DFT results

compound, space group, theory, V/N [Å³ per atom], expt.
Cl1 O3 Rb1 U1, "P21/m, monoclinic", r²SCAN+rVV10, 20.5, "volume 20.88 Å³/atom (296 K, diffraction)"
Cs1 O5 Pb1 Ta1, "C2/m, monoclinic", r2SCAN, 17.4, -
Ge1 Pt1 Rh1, "Pnma, orthorhombic", r2SCAN, 14.6, -
Ca2CO4, Pnma, HSE06, 10.5, volume 9.22 Å³/atom (diffraction)
Ag1 H2 Rb1, "I-42d, tetragonal", r2SCAN, 17.5, -
Ge1 Mn2, "F-43m, cubic", r2SCAN, 16.5, -
K2ZrF6, I4/mmm, HSE06, 24.0, K2ZrF6 (Cmcm): volume 14.46 Å³/atom (diffraction)
AlMoO3, P63/mmc, r²SCAN+U, 10.6, -